## Cr3Co, slab cut parallel to the (001) plane, about 8 Å thick ({110} on the underlying cubic axes), with Cu for the outermost Co
vdW-DF2 results
remark: doubtful
computed band gap: 0.00 eV

## MnIr5 [Cmmm]
PBEsol+SOC results
computed band gap: 0.00 eV

## Pt2CuGa [P4/mmm]
HSE06 hybrid DFT results
computed band gap: 0.00 eV

## kermesite (antimony oxysulfide), freestanding sheet, 2 layers
r2SCAN+D3(BJ) results
computed band gap: 1.88 eV

## Ag2PbBr4 [C2/m], (1 1 0)-oriented surface, 4.2 Å film
HSE03 results
computed band gap: 2.37 eV

## ZrIr2Si, slab cut parallel to the (001) plane, about 10 Å thick (on the ordered crystal's own axes), with Ni for the outermost Ir
r2SCAN meta-GGA results
computed band gap: 0.00 eV

## BaLaPd2Ga2, slab cut parallel to the (11-20) plane, about 9 Å thick, with Pb for the outermost Ga
DFT (PBEsol) results
computed band gap: 0.00 eV

## ordered CaZnSi0.5Ge0.5 [P-6m2], (11-20)-oriented surface, 6.3 Å film
HSE06 hybrid DFT results
computed band gap: 0.00 eV

## Ca3MgNb2N6 [P1]
optB88-vdW results
computed band gap: 1.60 eV

## Sr2IrN2 [I4/mmm], (0 0 1)-oriented surface, 12.4 Å film
HSE06 hybrid DFT results
computed band gap: 0.00 eV

## W3Mo2Ni [Amm2], (010) surface, 4.8 Å film
HSE06 hybrid DFT results
computed band gap: 0.00 eV

## Cu2TiTe3 [P21/m]
TASK results
remark: doubtful: the gap is so narrow that the bands may be crossed or inverted
computed band gap: 0.11 eV

## beta-USi2 [P6/mmm], (11-20) surface, 8.0 Å film
HSE06 hybrid DFT results
computed band gap: 0.00 eV

## MgTi3O6 [R-3], (11-20)-oriented surface, 5.2 Å film
DFT (PBEsol) results
remark: doubtful: the gap is so narrow that the bands may be crossed or inverted
computed band gap: 0.13 eV

## trimanganese silicide [Pmmn]
HISS results
computed band gap: 0.00 eV
experimental value: Mn3Si (Fm-3m): band gap = 0 eV (a metal, no gap)

## KTlCdSiS4 [I222]
HSE06 hybrid DFT results
computed band gap: 3.82 eV